Volume: theory against experiment

C12H26N2O10 (P-1): calculated: r2SCAN+rVV10 7.85 Å³/atom | experiment: 8.23 Å³/atom (120 K, diffraction)
TiCu (P4/nmm): calculated: PET-MAD-S 1.6 (machine-learned potential) 14.14 Å³/atom; GGA-PBE 14.49 Å³/atom; DFT-LDA 13.38 Å³/atom | experiment: 14.22 Å³/atom (diffraction)
thortveitite-type In2Si2O7: calculated: GGA-PBE 12.42 Å³/atom; r²SCAN 11.99 Å³/atom; GGA-PBEsol 12.05 Å³/atom | experiment: 11.89 Å³/atom (300 K, diffraction)
Pb2As3O6Cl (Pnma): calculated: r2SCAN+rVV10 17.53 Å³/atom | experiment: 17.87 Å³/atom (diffraction)
Rb2Au3 (Immm): calculated: r2SCAN+rVV10 28.29 Å³/atom; GGA-PBE 30.5 Å³/atom; r²SCAN 29.16 Å³/atom | experiment: 28.51 Å³/atom (diffraction)
hexagonal Ni2P: calculated: r²SCAN 10.89 Å³/atom; PBE0 10.7 Å³/atom; GGA-PBEsol 10.76 Å³/atom | experiment: 11.17 Å³/atom (diffraction)
simple cubic Sb: calculated: PBE+D3 30.12 Å³/atom; r²SCAN 29.42 Å³/atom; DFT-LDA 28.41 Å³/atom | experiment: 31.55 Å³/atom (diffraction)
AmP (Fm-3m): calculated: r²SCAN 23.71 Å³/atom; DFT-LDA 21.64 Å³/atom; HSE 24.37 Å³/atom | experiment: 23.29 Å³/atom (diffraction)